Simulation summary

Compound & Symmetry & System & experimental value & Functional & Result \\
\hline
Au3Mg2 & P-3m1 & - & - & r2SCAN & cell length a 4.507 Å; c-axis length 5.668 Å \\
beta-GaSe & P63/mmc & - & a = 3.742 Å (β (GaS type), β assignment uncertain), density 5.03 g/cm³ (hexagonal) & PBE+D3(BJ) & cell length a 3.778 Å; c-axis length 15.96 Å; D_calc 5.008 g/cm3; mean nearest-neighbour (NN) spacing 2.467 Å; mean interlayer distance 7.979 Å \\
CuAlSi2O6 & C2/c & Ge substituting for Al, 1 in 4 & - & PBEsol & cell length a 10.91 Å; b-axis lattice constant 10.87 Å; c-axis length 5.321 Å; avg. dopant–NN distance (4 neighbors) 1.910 Å; relative variation of the volume per atom -0.223 % \\
NiV2O6 & C2/m & - & - & rev-vdW-DF2 & cell length a 9.949 Å; b-axis lattice constant 3.147 Å; c-axis length 7.481 Å; D_calc 3.931 g/cm3; mean nearest-neighbour (NN) spacing 1.730 Å; ∠(a, c) of the conventional cell 112.3 deg \\
TiGeC2 & P63mc & In substituting for Ge, 1 in 8 & - & LDA & cell length a 3.256 Å; c-axis length 10.87 Å; avg. dopant–NN distance (4 neighbors) 2.165 Å; relative variation of the volume per atom 1.920 % \\
Na & Im-3m & - & a = 4.29 Å (cubic), density 970 kg/m³ (at STP) & PBEsol & cell length a 4.155 Å; D_calc 1.065 g/cm3; mean nearest-neighbour (NN) spacing 3.598 Å; mean interatomic distance between sodium and its 8 nearest neighbouring atoms 3.598 Å \\
MgCuP & Pnma & Se atom occupying a P lattice site, x_Se = 25% & - & PBE & cell length a 6.743 Å; b-axis lattice constant 3.876 Å; c-axis length 7.311 Å; avg. dopant–NN distance (9 neighbors) 2.808 Å; relative variation of the volume per atom 6.179 % \\
TaSi3C3Sn & Pmm2 & - & - & PBE & cell length a 3.053 Å; b-axis lattice constant 7.790 Å; c-axis length 5.006 Å \\
dhcp Al & P63/mmc & - & Al (fcc, Fm-3m): density 2.7 g/cm³ & PBE & cell length a 2.840 Å; c-axis length 9.471 Å; D_calc 2.708 g/cm3; mean nearest-neighbour (NN) spacing 2.840 Å; shortest interatomic distance 2.840 Å \\
TaW2ZrS8 & Pmm2 & - & - & r2SCAN+D3(BJ) & cell length a 3.286 Å; b-axis lattice constant 12.25 Å; c-axis length 5.764 Å; D_calc 6.414 g/cm3; mean nearest-neighbour (NN) spacing 2.433 Å; mean interatomic distance between sulfur and its 3 nearest neighbouring atoms 2.461 Å \\
Cs2PtBr6 & - & thin (110)-oriented layer, thickness: approx. 8 Å, indexing: ordered cell & - & PBE & cell length a 7.816 Å; b-axis lattice constant 11.05 Å; mean nearest-neighbour (NN) spacing 2.774 Å; out-of-plane distance between the outermost atoms 7.187 Å \\
L11 NiCu & - & - & - & PBEsol & cell length a 2.473 Å; c-axis length 12.20 Å \\
Pt2Si & I4/mmm & - & a = 3.933, c = 5.91 Å & PBEsol & cell length a 3.927 Å; c-axis length 5.933 Å \\
D03 Mg3La & - & Nd atom occupying a La lattice site, 1 out of 8 & - & PBEsol & cell length a 7.420 Å; avg. dopant–NN distance (8 neighbors) 3.185 Å; relative variation of the volume per atom -0.280 % \\
LiPt7 & Fm-3m & Cu atom occupying a Pt lattice site (next to 2 Li and 10 Pt), 1 out of 28 & - & PBEsol & cell length a 7.732 Å; avg. dopant–NN distance (12 neighbors) 2.712 Å; relative variation of the volume per atom -0.576 % \\
NbWO4 & P-6m2 & Sb atom occupying a Nb lattice site, 1 out of 4 & - & PBE+D3(BJ) & cell length a 2.896 Å; c-axis length 9.933 Å; avg. dopant–NN distance (6 neighbors) 2.089 Å; relative variation of the volume per atom 1.018 % \\